formula  symmetry  system  functional  remark  VBM depth below vacuum [eV]  expt.
silicon phosphide  -  nanosheet  WC  -  5.6  -
BaS  P63/mmc  (11-20) surface, 8.7 Å film  GGA-PBEsol  -  4.1  BaS (cubic, Fm-3m): ionisation energy = 4.9 eV (298 K, photoelectric threshold)
ε-gallium telluride  -  nanosheet, 2-layer stack  DFT-LDA  doubtful  5.0  GaTe (C2/m): ionisation energy = 4.95 eV
Ge3C  -  film, in (11-20) orientation,, ca. 7 Å thick, outermost germanium exchanged for tin  HSE06+D3(BJ)  doubtful: the step to a band edge, which was taken from another method's bands, may not hold here  4.3  -
Rb2CaH4  -  (001) film, about 15 Å thick, with Br for the outermost H  r²SCAN  -  6.1  -
Al2Si2O7  C2/c, monoclinic  (001) face, 4.4 Å thick  GGA-PBE  -  6.1  -
BiSbSTe2  C2/m  (010) surface, 8.4 Å film  GGA-PBE  -  5.0  -
GaS  -  neutral Ga vacancy in a sheet, 36-atom cell  GGA-PBE  doubtful  6.1  -
ordered Hf0.5Ti0.5O2  P21, monoclinic  (001) face, 15.1 Å thick  GGA-PBEsol  -  4.4  -
cadmium germanium nitride  P3m1, trigonal  (11-20) face, 4.9 Å thick  GGA-PBEsol  -  5.3  -
CdZn4Se5  I-4m2  (100) surface, 8.1 Å film  GGA-PBE  -  5.7  -
zirconium molybdate  -  nanosheet  HSE06@PBE  -  10.0  -
ordered In0.5Ga0.5O  -  nanosheet  PBEsol+D3(BJ)  doubtful  7.4  -
rock-salt magnesium selenide  Fm-3m, cubic  (110) face, 7.8 Å thick  GGA-PBEsol  -  5.3  -
Pb6S5Se  C2/m, monoclinic  (010) face, 18.9 Å thick  RPBE  -  4.0  -
ordered Mg0.5Cd0.25Zn0.25O  Amm2, orthorhombic  (010) face, 12.0 Å thick  PBE+D3  -  5.5  -
InGaAlP3  P3m1, trigonal  (11-20) face, 4.0 Å thick  GGA-PBEsol  -  5.7  -
InGaAlSb3  P3m1, trigonal  (11-20) face, 4.4 Å thick  HSE  -  5.3  -
LiBiCl4  C2/m, monoclinic  nanosheet, 2-layer stack  PBEsol+D3(BJ)  -  7.4  -
ordered AlP0.5As0.25Sb0.25  Cm, monoclinic  (010) face, 8.1 Å thick  PBE+D4  -  5.4  -
ordered Si0.5Ge0.5C  P-4m2, tetragonal  (100) face, 11.0 Å layer with hydrogen surface passivation  HSE06@PBE  -  5.2  -
ordered CdS0.6Se0.2Te0.2  R3m, rhombohedral  (11-20) face, 8.5 Å thick  GGA-PBE  -  5.5  -
ordered BiSbSe1.5Te1.5  Cm, monoclinic  nanosheet, 3-layer stack  HSE06@PBE  doubtful  5.5  -
SrCa2F6  -  film, in (110) orientation,, t_film ≈ 10 Å, surface ∥ parent {111}_cubic, outermost F → H  GGA-PBE  -  5.8  -
ordered Sn0.5Ge0.5Se0.5Te0.5  Pm, monoclinic  nanosheet, thickness 1 layer  GGA-PBE  doubtful  4.7  -
alpha-germanium monosulfide  -  nanosheet, thickness 1 layer  HSE06@PBE  -  5.3  GeS (orthorhombic (GeS-type, Pnma)): ionisation energy = 5.7 eV (photoemission)
BeGePAs  R3m, rhombohedral  (11-20) face, 9.4 Å thick  r²SCAN+D3(BJ)  -  5.2  -
beta-Ge3N4  P63/m  (0001) surface, 4.7 Å film  HSE06@PBE  -  6.9  -
tin disulfide  I-42d, tetragonal  (110) face, 13.6 Å thick  WC  -  6.4  SnS2 (P-3m1): ionisation energy = 6.44 eV (single crystal, 300 K, slight surface contamination, possible band bending, XPS)
ordered In0.25Ga0.75Se  Cm, monoclinic  nanosheet, thickness 1 layer  DFT-LDA  doubtful  6.1  -
Al5InN6  P31m  (10-10) surface, 14.4 Å film  GGA-PBE  -  6.0  -
chalcopyrite AgGaSe2  I-42d  (110) surface, 8.4 Å film  vdW-DF2  -  5.9  -